First-principles data

PET-OMat-S (machine-learned potential) gives tetragonal Ti6MoFe (No. 139) a ΔEf of -0.08 eV atom⁻¹. PBEsol gives hexagonal Y6PdIn2 (No. 189) a ΔEf of -0.46 eV atom⁻¹. r2SCAN+SOC predicts that tetragonal Ta2MoSi2 (No. 127) has a ΔEf of -0.52 eV atom⁻¹. MACE-MPA-0 (machine-learned potential) predicts that rhombohedral Sn5S6 (No. 166) (remark: doubtful: it includes the strain energy of another functional's geometry) has a ΔEf of -0.36 eV atom⁻¹. SG4 gives monoclinic Sc2NaInSe4 (No. 10) a ΔEf of -1.34 eV atom⁻¹. r²SCAN predicts that monoclinic In4HgS3 (No. 13) has a ΔEf of -0.43 eV atom⁻¹. LDA gives orthorhombic ordered Mg0.4Zn0.6S0.8Se0.2 (No. 44) (remark: doubtful: it includes the strain energy of another functional's geometry) a ΔEf of -1.12 eV atom⁻¹. mBEEF gives hexagonal molybdenum ditelluride (MoTe2) (No. 187) (remark: doubtful: it includes the strain energy of another functional's geometry) a ΔEf of -0.29 eV atom⁻¹. In the lab, MoTe2 (P21/m) shows a formation enthalpy of -84 kJ/mol (powder, 298.15 K, quoted from O'Hare and Hope). RPA@r2SCAN gives cubic tungsten dioxide (WO2) (No. 225) (remark: doubtful: it includes the strain energy of another functional's geometry) a ΔEf of -1.55 eV atom⁻¹. As measured, WO2 (P21/c) has a formation enthalpy of -589.9 kJ/mol, or -2.038 eV/atom (298 K). r2SCAN+rVV10 gives W2Se3Te (P3m1) a ΔEf of -0.45 eV atom⁻¹. optB86b-vdW gives rhombohedral Hf5C4Se (No. 166) (remark: doubtful: it includes the strain energy of another functional's geometry) a ΔEf of -1.10 eV atom⁻¹. PBEsol+D3 gives In5P2As2Sb (C2) (remark: doubtful: it includes the strain energy of another functional's geometry) a ΔEf of -0.17 eV atom⁻¹. SCAN gives orthorhombic ordered Mg0.25Hg0.75S0.25Te0.75 (No. 38) a ΔEf of -0.34 eV atom⁻¹. PET-OMAD-S (machine-learned potential) predicts that monoclinic NbZr5N5 (No. 12) has a ΔEf of -1.70 eV atom⁻¹. SevenNet-0 (machine-learned potential) gives rhombohedral SrTl2Se2O8 (No. 166) a ΔEf of -1.26 eV atom⁻¹. HSE06 predicts that trigonal Ba2Al3FeO8 (No. 143) has a ΔEf of -2.89 eV atom⁻¹. TM gives MoSn2 (P6222) (remark: doubtful: it includes the strain energy of another functional's geometry) a ΔEf of -0.17 eV atom⁻¹. r2SCAN+rVV10 gives tetragonal Ti2Ta2AgCu5 (No. 99) (remark: doubtful: it includes the strain energy of another functional's geometry) a ΔEf of 0.05 eV atom⁻¹. PET-MAD-S 1.6 (machine-learned potential) gives orthorhombic TiV2C2 (No. 71) a ΔEf of -0.77 eV atom⁻¹. r2SCAN+SOC gives trigonal Nb10Sn7 (No. 162) a ΔEf of -0.13 eV atom⁻¹. r²SCAN gives orthorhombic Cr2Zn2CoNi (No. 38) (remark: doubtful: a missing or small moment may come from starting with too little spin, or none) a ΔEf of 0.16 eV atom⁻¹. SevenNet-l3i5 (machine-learned potential) gives tetragonal HfNi4S4 (No. 121) a ΔEf of -0.59 eV atom⁻¹. MACE-MPA-0 (machine-learned potential) predicts that Zr3N4 (Pnma) has a ΔEf of -1.54 eV atom⁻¹. MACE-MPA-0 (machine-learned potential) gives orthorhombic Ru2PtAl3 (No. 65) a ΔEf of -0.87 eV atom⁻¹. MACE-MPA-0 (machine-learned potential) gives monoclinic Sr5O4Se (No. 12) a ΔEf of -2.58 eV atom⁻¹. LDA predicts that orthorhombic ordered SnSe0.5S1.5 (No. 26) has a ΔEf of -0.32 eV atom⁻¹. HSE06 predicts that NaScTi2O6 (R3) has a ΔEf of -3.18 eV atom⁻¹. PET-MAD-S 1.6 (machine-learned potential) predicts that rhombohedral cesium hexafluorobromate (CsBrF6) (No. 166) has a ΔEf of -1.63 eV atom⁻¹. r²SCAN gives tetragonal Sr4Si3O10 (No. 139) a ΔEf of -3.06 eV atom⁻¹. SOGGA gives monoclinic barium dititanate (BaTi2O5) (No. 12) (remark: doubtful: it includes the strain energy of another functional's geometry) a ΔEf of -3.16 eV atom⁻¹. HSE06 predicts that tetragonal Mg5CrNi2O8 (No. 123) has a ΔEf of -2.32 eV atom⁻¹. AM05 predicts that tetragonal Zr4Ti4ZnAg3 (No. 107) (remark: doubtful: it includes the strain energy of another functional's geometry) has a ΔEf of -0.07 eV atom⁻¹.